CsSmCdSe3 (Cmcm): calculated and measured properties

Density. Calculations give 5.18 g/cm³ with DFT (PBE), 5.31 g/cm³ with r2SCAN meta-GGA and 5.5 g/cm³ with r²SCAN+rVV10. Experiment gives 5.529 g/cm³ (orthorhombic, 153 K, calculated from X-ray cell).

Volume. Calculations give 35.39 Å³/atom with B3LYP, 31.34 Å³/atom with DFT (PBEsol), 35.6 Å³/atom with revPBE, 31.86 Å³/atom with rev-vdW-DF2, 32.94 Å³/atom with r2SCAN meta-GGA, 32.46 Å³/atom with AM05, 33.18 Å³/atom with PBE0, 33.77 Å³/atom with DFT (PBE), 33.28 Å³/atom with HSE06 hybrid DFT, 32.73 Å³/atom with r²SCAN-L, 32.26 Å³/atom with optB88-vdW, 31.67 Å³/atom with PBE+D3, 32.82 Å³/atom with r²SCAN0 and 29.81 Å³/atom with DFT-LDA. In the lab it is 31.66 Å³/atom (153 K, diffraction).